Computed values

r²SCAN run on Cs6OTe2 (No. 164) (remark: doubtful) finished: hole effective mass (harmonic mean over directions) = 1.750 m_e
GGA-PBEsol run on Sc6PtAuIn4 (I4/mmm) finished: incompressibility = 84 GPa
PET-OMat-S (machine-learned potential) run on titanium hafnium nitride Ti2HfN3 (No. 71) finished: incompressibility = 255 GPa
r2SCAN+D3(BJ) run on La2Se2S (R-3m) finished: calculated bandgap energy = 2.27 eV
r²SCAN run on alpha-ZrCr2 finished: incompressibility = 192 GPa; vs lab value: bulk modulus = 162 GPa (C15)
r²SCAN run on Na2GeSeTe (No. 11) finished: frequency of the lowest Γ-point optical mode (negative values denote imaginary frequencies) = 35.84 cm⁻¹
r²SCAN run on scandium antimonide Sc3Sb (No. 223) finished: E_f = -0.55 eV atom⁻¹
HSE run on Mo-Pt-Cu compound MoPt2Cu (No. 123) finished: E_f = -0.33 eV atom⁻¹
TASK run on InGaPAs (No. 156) finished: calculated smallest direct gap = 1.245 eV
HSE run on Zn2SnTe3Se (No. 8) finished: calculated bandgap energy = 0.63 eV
vdW-DF3-opt2 run on L12 niobium trialuminide finished: atomic volume = 15.9 Å3/atom
HSE06+D3(BJ) run on Al4TeSe3At4 (P1) finished: calculated bandgap energy = 1.91 eV
PET-OMAD-S (machine-learned potential) run on In2BAlAs4 (No. 160) finished: frequency of the lowest Γ-point optical mode (negative values denote imaginary frequencies) = 35.18 cm⁻¹
GGA-PBEsol run on SrMg2P2 (P-3m1) finished: frequency of the lowest Γ-point optical mode (negative values denote imaginary frequencies) = 130.4 cm⁻¹, direction-averaged lattice contribution to the thermal conductivity at 300 K = 6.839 W m-1 K-1, κL perpendicular to c at 300 K = 7.256 W m-1 K-1, κph ∥ c at 300 K = 6.003 W m-1 K-1, average lattice thermal conductivity of the isotopically pure crystal at 300 K = 6.924 W m-1 K-1
MS2 run on Zr-V-Al compound Zr2VAl3 (No. 166) finished: calculated bandgap energy = 0.00 eV
HSEsol run on silver copper gallium selenide AgCuGa2Se4 (No. 121) finished: calculated smallest direct gap = 0.714 eV
PET-OMat-S (machine-learned potential) run on lanthanum nickel oxide LaNiO4 (No. 2), -1% strain applied along the [001] axis (remark: without LO-TO splitting) finished: maximum zone-center phonon frequency (no LO-TO splitting) = 817 cm⁻¹
TM run on FeIrCu2 (P4mm) (remark: not the ground state) finished: magnetization M = 0.65 Bohr magnetons per atom
HSE run on greenockite (cadmium sulfide) finished: calculated bandgap energy = 2.15 eV; vs lab value: band gap = 2.5 eV (wurtzite)
r²SCAN run on In3GaBi4 (P-43m) (remark: without LO-TO splitting) finished: maximum zone-center phonon frequency (no LO-TO splitting) = 166 cm⁻¹
r2SCAN+D3(BJ) run on SbPTeSe2 (No. 8) finished: atomic volume = 27.5 Å3/atom
PET-OMAD-S (machine-learned potential) run on Y3InAg2 (P-3m1) finished: polycrystalline transverse sound velocity = 1.871 km/s, θD from the mean sound velocity = 217.1 K
rev-vdW-DF2 run on CdPbSSe (No. 187) finished: atomic volume = 25.7 Å3/atom
PET-OMat-S (machine-learned potential) run on LiO (lithium peroxide) (No. 187), +3% [0001]/[11-20] shear strain finished: energy relative to the unstrained structure = 0.131 meV atom⁻¹, σ_shear = 0.153 GPa
GGA-PBEsol run on Ti3Pt4 (I4/mmm) finished: incompressibility = 196 GPa
PBEsol+D3(BJ) run on AlN (aluminum nitride) finished: atomic volume = 10.4 Å3/atom; vs lab value: volume = 10.43 Å³/atom (diffraction)
r²SCAN run on Nb-V-Mo compound Nb4VMo (No. 164) finished: atomic volume = 16.8 Å3/atom
optB88-vdW run on ordered PbS0.8Te0.2 (No. 156) (remark: doubtful: it includes the strain energy of another functional's geometry) finished: E_f = -0.48 eV atom⁻¹
HSE run on zirconium tantalum silicide ZrTaSi (No. 139), +3% [001]/[100] shear strain finished: frequency of the lowest Γ-point optical mode (negative values denote imaginary frequencies) = 135.7 cm⁻¹
GGA-PBEsol run on In4S2Te3Se (P1), +2% biaxial strain in the (010) plane finished: energy relative to the unstrained structure = 2.615 meV atom⁻¹, half-trace of the in-plane stress tensor (compression negative) = 0.644 GPa
LDA run on silver tantalum selenide AgTaSe3 (No. 63) finished: calculated bandgap energy = 0.00 eV
r²SCAN run on Pt-Zn-Ag compound PtZnAg2 (No. 99) finished: bulk resistivity × MFP, basal plane = 10.61 10⁻¹⁶ Ω m², bulk resistivity × MFP, c direction = 11.03 10⁻¹⁶ Ω m²